Computed values

Task: estimate the r2SCAN+D3(BJ) result for Br at the S position in TaSn3SSe7 [P3m1, trigonal] (1-in-4 replacement).
Answer: D(E) averaged from about 0.4 eV below to about 0.4 eV above E_F 0.266 states/eV per atom

Task: estimate the rVV10 result for BaSr5S3I6 [Cm].
Answer: direction-averaged hole mass m_h (harmonic mean) 0.675 m₀ and energy relative to the composition-weighted average of Sr2SI2 and Ba2SI2 in their R-3m forms 3.548 meV per atom

Task: estimate the SevenNet-0 (machine-learned potential) result for NaLiTa2S4 [P-3m1, trigonal].
Answer: bulk elastic modulus 79 GPa

Task: estimate the DFT-HSE06 result for Ag4AlGa [Pmc21].
Answer: D(E) averaged from about 0.4 eV below to about 0.4 eV above E_F 0.236 states/eV per atom

Q: What does HISS give for Ti substituting for Ge in Zr3GeO8 [I-42m] (1 in 4)?
A: The computed largest gap near E_F is 6.316 eV and the computed highest occupied to lowest unoccupied eigenvalue gap is 6.316 eV.

Q: What does rev-vdW-DF2 give for a neutral As vacancy in a sheet of Sb3AsS6 (pure-element reservoirs, 40-atom supercell) (remark: doubtful: it includes the strain energy of another functional's geometry)?
A: The formation energy is 1.82 eV.

Q: What does DFT (LDA) give for a neutral Zn vacancy (next to 3 Si) in Ca2Zn2SiGe [P-6m2, hexagonal] (pure-element reservoirs, 24-atom supercell) (remark: doubtful: it includes the strain energy of another functional's geometry)?
A: The formation energy is 1.67 eV.

Task: estimate the SevenNet-0+D3(BJ) (machine-learned potential) result for Mg2Zn2SiGeO8 [Cm, monoclinic].
Answer: E_f -2.09 eV per atom

Q: What does DFT-r2SCAN give for Fe7Co2 (10-10) [P-3m1, trigonal] (10.3 Å slab)?
A: The specific surface energy is 2.80 J m-2.

Q: What does r2SCAN+rVV10 give for ZrSi2O6 (001) [C2/c, monoclinic] (10.2 Å slab)?
A: The specific surface energy is 1.71 J m-2.

Q: What does DFT-HSE06 give for Cs2IrFCl5 (100) [I4mm, tetragonal] (7.1 Å slab)?
A: The computed energy band gap is 1.61 eV.

Task: estimate the DFT-PBEsol result for O at the F position (site 3 of 6) in a sheet of Nb2AgF12 (1-in-24 replacement) (remark: doubtful).
Answer: electron work function 8.18 eV

Q: What does optB88-vdW give for BaScZn2 (110) [P4/mmm, tetragonal] (10.0 Å slab)?
A: The electron work function is 1.71 eV.

Q: What does DFT-PBEsol give for a neutral Co vacancy (14-fold site) in FeCo4Ga3 [R-3m, rhombohedral] (32-atom supercell)?
A: The avg. 1NN radial relaxation around the defect (+ outward, − inward) is -0.023 Å and the maximum host-atom displacement is 0.078 Å.

Q: What does DFT-PBEsol give for CuAg2InP2O8 [C2/m, monoclinic]?
A: The computed energy band gap is 0.91 eV.

Q: What does DFT-r2SCAN give for CuInSn2 (110) [P4/mmm, tetragonal] (11.3 Å slab)?
A: The electron work function is 4.17 eV.

Q: What does DFT-PBEsol give for Co7Pd3Ni2 [Amm2, orthorhombic]?
A: The a-axis length is 8.170 Å, the b is 2.576 Å and the lattice parameter c is 13.21 Å.

Q: What does DFT-r2SCAN give for Rh5Zn (101) [P4/mmm, tetragonal] (13.1 Å slab)?
A: The average distance from each atom to its closest neighbor is 2.618 Å, the extent of the slab's atomic coordinates along the surface normal is 12.06 Å and the min. internuclear distance is 2.566 Å.

Q: What does r2SCAN+rVV10 give for mu-Ta7Ni6?
A: The atomic volume is 14.1 Å3/atom.

Task: estimate the TASK result for the (110) surface of PdCuZnAl [P4mm] (10.7 Å film).
Answer: D(E) averaged from about 0.2 eV below to about 0.2 eV above E_F 0.302 states/eV per atom

Experiment gives CoNi (alloy, Fm-3m) an ordered moment of 1.8 μB (for Co, neutron diffuse scattering).
Q: What does DFT (LDA) give for L10 CoNi [P4/mmm]?
A: The D(E) averaged from about 0.4 eV below to about 0.4 eV above E_F is 1.251 states/eV per atom, the electron spin polarization in an energy window around E_F is -63.09 % and the maximum local spin moment is 1.625 μ_B.

Q: What does DFT (LDA) give for Pd4P (110) [I41/a, tetragonal] (7.2 Å slab)?
A: The electron work function is 5.13 eV.

Task: estimate the DFT-r2SCAN result for the (10-10) surface of Y3IrAg2 [P-3m1] (12.8 Å film).
Answer: average distance from each atom to its closest neighbor 2.950 Å, extent of the slab's atomic coordinates along the surface normal 11.35 Å and min. internuclear distance 2.837 Å

Task: estimate the DFT-HSE06 result for ordered Si0.5Sn0.5 (001) [I213, cubic] (3.6 Å thick hydrogen-passivated film).
Answer: computed energy band gap 2.16 eV